Simulation summary

When anti-ThCr2Si2-type Gd<sub>2</sub>BiO<sub>2</sub> (+1% strain applied along the [001] axis) is calculated with PBEsol+SOC, the calculated band gap is 0.00 eV. When HfMoGe (Pnma) (+1.5% uniaxial strain along [010], other dimensions held) is calculated with HISS, the calculated band gap is 0.00 eV. When In<sub>5</sub>AlP<sub>4</sub>As<sub>2</sub> (P3m1) (ε<sub>biax</sub> = +1.6% in the (0001) plane) is calculated with DD-RSH-CAM, the calculated band gap is 1.19 eV. When Hf<sub>2</sub>ZrIr<sub>6</sub>Pt<sub>3</sub> (C2/m) (ε<sub>biax</sub> = -1.5% in the (001) plane) is calculated with HSEsol, the calculated band gap is 0.00 eV. When BaLaIr (P3m1) is calculated with LDA+SOC, the calculated band gap is 0.00 eV. When Ca2AgO6I (R3) (+4.5% uniaxial strain along [1-100], other dimensions held) is calculated with DD-r2SCANH, the calculated band gap is 4.09 eV. When MoSi2-type Ti<sub>2</sub>Pd (I4/mmm) (ε<sub>biax</sub> = +1.5% in the (110) plane) is calculated with vdW-DF3-opt2, the calculated band gap is 0.00 eV. When KTlBa<sub>2</sub>Br<sub>6</sub> (R3) is calculated with SOGGA11-X, the calculated band gap is 6.55 eV. We ran HSE06 hybrid DFT on 1T-VS<sub>2</sub> (P-3m1) (remark: doubtful) and found that its calculated band gap is 0.38 eV. We ran HSE06 hybrid DFT on Ba<sub>2</sub>N<sub>2</sub>Br (C2/c) (-2.4% strain applied along the [100] axis) and found that its calculated band gap is 0.00 eV. We ran HSE12s on CaAg<sub>5</sub>In (I-4m2) and found that its calculated band gap is 0.00 eV. When CaMgK2I6 (Pm) (on the lattice of CaMgTl2I6) is calculated with r2SCAN+rVV10, the calculated band gap is 3.49 eV. We ran DFT-LDA on Ca<sub>3</sub>Mg (P-6m2) and found that its calculated band gap is 0.00 eV. We ran r2SCAN+D3(BJ) on Sc<sub>3</sub>S<sub>4</sub> (I4/mmm) (ε<sub>biax</sub> = +1.6% in the (100) plane) and found that its calculated band gap is 0.00 eV. When Ta<sub>2</sub>Ru<sub>2</sub>CN (Pm) is calculated with vdW-DF-cx, the calculated band gap is 0.00 eV. We ran mTASK on Nb<sub>2</sub>TiSnS<sub>8</sub> (P-1) (+1.5% strain applied along the [001] axis) and found that its calculated band gap is 0.00 eV. When TiTaNbIr (F-43m) (-1.5% biaxial strain in the (001) plane, other dimensions held) is calculated with r2SCAN+SOC, the calculated band gap is 0.00 eV. We ran HSE06 hybrid DFT on Pb<sub>3</sub>O<sub>4</sub> (Pbam) ((100) biaxial strain, ε<sub>∥</sub> = +1.5%, ε<sub>⊥</sub> = 0) and found that its calculated band gap is 1.86 eV. Experiment gives unstrained Pb3O4 (red lead, P42/mbc) a band gap of 2.14 eV. We ran HSE06 hybrid DFT on rocksalt BaO (Fm-3m) (ε<sub>biax</sub> = -0.5% in the (110) plane) and found that its calculated band gap is 3.28 eV. When unstrained BaO (Fm-3m) is measured, the band gap is 3.9 eV. We ran HSE06 hybrid DFT on Hf<sub>3</sub>PtZn<sub>2</sub> (P-3m1) and found that its calculated band gap is 0.00 eV. We ran PBEsol0 on NaAgLiSb (P6<sub>3</sub>mc) and found that its calculated band gap is 1.03 eV. When CaAg<sub>2</sub>Ge<sub>2</sub> (I4/mmm) (-2% strain applied along the [110] axis) is calculated with DFT (PBEsol), the calculated band gap is 0.00 eV. We ran r2SCAN+D3(BJ) on Ag<sub>2</sub>HgSiS<sub>4</sub> (Pmn2<sub>1</sub>) and found that its calculated band gap is 0.94 eV. We ran WC on Na<sub>2</sub>YBiO<sub>4</sub> (P2/m) (2.5 GPa) and found that its calculated band gap is 2.18 eV. We ran r2SCANh+SOC on SrInAlTe<sub>4</sub> (P4/nbm) (in the unit cell of BaInAlTe<sub>4</sub>) (remark: doubtful: the step to a band edge, which was taken from another method's bands, may not hold here) and found that its calculated band gap is 1.58 eV. When ZrTiNbGa (Cmm2) is calculated with LAK, the calculated band gap is 0.00 eV. We ran HSE12 on MgIn2ZrN4 (I-42m) and found that its calculated band gap is 2.80 eV. When CrRh<sub>4</sub>CuGa<sub>2</sub> (P4/mmm) (2.5 GPa) is calculated with HSE06 hybrid DFT, the calculated band gap is 0.00 eV. We ran evGW0@r2SCAN on Be<sub>2</sub>Cd<sub>2</sub>SeTe<sub>3</sub> (Fmm2) and found that its calculated band gap is 2.48 eV. We ran mBEEF on RbAlPH (P6<sub>3</sub>mc) and found that its calculated band gap is 2.87 eV. When Ga5P2As3 (R3m) is calculated with HSE06 hybrid DFT, the calculated band gap is 1.80 eV. Experimentally, GaAs0.6P0.4 (alloy, F-43m) has a band gap of 1.91 eV (300 K). When Fr<sub>4</sub>CuBr<sub>3</sub> (Cmmm) is calculated with r2SCAN meta-GGA, the calculated band gap is 2.40 eV.